Computed values

rSCAN run on Cd₅SSe₄ (R3m) finished: average volume per atom = 28.2 Å3/atom
PBEsol run on I₆MoRb₃ (Fm3̄m), under 15 GPa pressure finished: largest on-site spin moment = 2.113 μ_B
LDA run on HfGeO4 (Pmmn) finished: theoretical VBM–CBM gap = 1.14 eV
bond-order (force field) run on wurtzite ZnTe (P63mc), -3% uniaxial strain along [0001] (remark: without LO-TO splitting) finished: ω_max(Γ) = 245 cm^-1; vs experimental value: unstrained ZnTe (zinc blende, F-43m): highest zone-centre phonon = 177 cm⁻¹ (single crystal, 300 K, off-resonance Raman)
PBEsol run on zinc-blende BP finished: isotropic shear modulus μ (Hill approximation) = 163.6 GPa, modulus of elasticity (Hill average) = 371.1 GPa, second-order elastic constant C11 = 346.0 GPa, second-order elastic constant C12 = 80.73 GPa, second-order elastic constant C44 = 188.2 GPa; vs experimental value: shear modulus = 136 GPa, Young's modulus = 324 GPa, C11 = 315 GPa (cubic, single crystal, 298 K), C12 = 83 GPa (single crystal, picosecond interferometry at room temperature), C44 = 160 GPa (293 K)
LDA run on GaP (P63mc), on the lattice of GaAs finished: theoretical VBM–CBM gap = 0.83 eV; vs experimental value: GaP (P63mc): band gap = 2.19 eV (nanostructure, film, 10 K, photoluminescence excitation)
r2SCAN run on ClHLi₂ (R3̄m), uniaxially strained by +3% along [11̄00] finished: average volume per atom = 13.3 Å3/atom
vdW-DF-C09 run on CO₆Si₂ (C2) finished: average volume per atom = 9.9 Å3/atom
r2SCAN run on MoTa (Cmmm) finished: D(E) averaged from about 0.2 eV below to about 0.2 eV above EF = 0.714 states/eV per atom, mean Fermi speed = 6.600 10⁵ m/s
WC run on O₄TaTi (Cmmm), in the YTaO₄ lattice finished: D(E) averaged from about 0.2 eV below to about 0.2 eV above EF = 0.640 states/eV per atom, DOS spin polarization near EF = 84.57 %, largest on-site spin moment = 0.780 μ_B
SevenNet-0 (machine-learned potential) run on TaSi2CGe2 (P3m1), at 3 GPa finished: average volume per atom = 15.1 Å3/atom
PBEsol+D3(BJ) run on Al₂GaInO₆ (R32), R32 ordering, 100% unlike pairs (remark: doubtful: it includes the strain energy of another functional's geometry) finished: energy relative to the ordered R3 structure = 33.13 meV per atom
PBE+D3(BJ) run on I₂MgO₂Pb (Pmm2) finished: enthalpy of formation = -1.25 eV atom⁻¹
PET-MAD-S 1.6 (machine-learned potential) run on GeSiCSn (Cm) finished: average volume per atom = 18.3 Å3/atom
LDA run on Al₂Ge₂O₅ (P3̄m1) (remark: doubtful: it includes the strain energy of another functional's geometry) finished: enthalpy of formation = -2.07 eV atom⁻¹
PBEsol run on ZrAg (P4/mmm) finished: average volume per atom = 18.9 Å3/atom; vs experimental value: ZrAg (P4/nmm): volume = 19.85 Å³/atom (diffraction)
PET-OMAD-S+D3(BJ) (machine-learned potential) run on LaNaO₆Ti₂ (P4/mmm), uniaxially strained by -1.6% along [110] finished: elastic strain energy = 2.322 meV per atom, tension-positive uniaxial stress = -4.057 GPa
r2SCAN+rVV10 run on Mo3WS8 (Imm2) finished: enthalpy of formation = -1.04 eV atom⁻¹
r2SCAN run on B₂NSb (R3m) finished: D(E) averaged from about 0.2 eV below to about 0.2 eV above EF = 0.184 states/eV per atom, mean Fermi speed = 4.710 10⁵ m/s
HSE06@PBE run on Ga2AlP3 (P3m1) finished: theoretical VBM–CBM gap = 2.19 eV
PBE+U run on Fe₆Gd₁₂Sn (Im3̄) finished: theoretical lowest unoccupied minus highest occupied band energy on the Brillouin-zone sampling grid (can exceed the band gap, 0 if smaller than 0.1 eV) = 0.00 eV
SevenNet-l3i5 (machine-learned potential) run on CCr₃Hf₂N₄ (R3̄m) finished: enthalpy of formation = -0.81 eV atom⁻¹
GFN1-xTB (tight binding) run on gamma-BrCu (F4̄3m) finished: hole conductivity effective mass (directional harmonic mean) = 2.064 m0; vs experimental value: hole mass = 1.4 m_e (weighted average)
PBE run on ferberite (FeO₄W) (P2/c) finished: theoretical VBM–CBM gap = 0.00 eV
rev-vdW-DF2 run on As₂Br₂PtTa (Pm), uniaxially strained by +1% along [010] finished: D(E) averaged from about 0.2 eV below to about 0.2 eV above EF = 0.389 states/eV per atom
LDA run on NiSb (Fm-3m) finished: D(E) averaged from about 0.2 eV below to about 0.2 eV above EF = 0.609 states/eV per atom, mean Fermi speed = 9.174 10⁵ m/s, energy difference ΔE with respect to the P63/mmc phase = 296.1 meV per atom
rev-vdW-DF2 run on TaMo2ReS8 (Pmm2), -1.5% biaxial strain in the (010) plane, other dimensions held finished: elastic strain energy = 7.594 meV per atom, average in-plane stress (σxx + σyy)/2 (tensile > 0) = -4.404 GPa
PET-OMAD-S (machine-learned potential) run on NiAs-type MoN (P63/mmc), -0.5% biaxial strain in the (0001) plane finished: average volume per atom = 9.7 Å3/atom; vs experimental value: unstrained MoN (P63mc): volume = 10.01 Å³/atom (diffraction)
PBE run on V6PtSi (Pm-3) finished: min. optical phonon freq. at Γ (imag. as negative) = 120.2 cm^-1
PBEsol run on Ge₂MoSi₂W (C2/m), +0.75% biaxial strain parallel to (010) finished: average volume per atom = 14.3 Å3/atom
MACE-MPA-0 (machine-learned potential) run on AsCa₂K₂Sb (P4mm) finished: enthalpy of formation = -0.83 eV atom⁻¹
PBEsol run on CNa₂Ni₂S (P4mm), -1% biaxial strain parallel to (001) finished: D(E) averaged from about 0.2 eV below to about 0.2 eV above EF = 0.465 states/eV per atom, elastic strain energy = 1.411 meV per atom, average in-plane stress (σxx + σyy)/2 (tensile > 0) = -1.216 GPa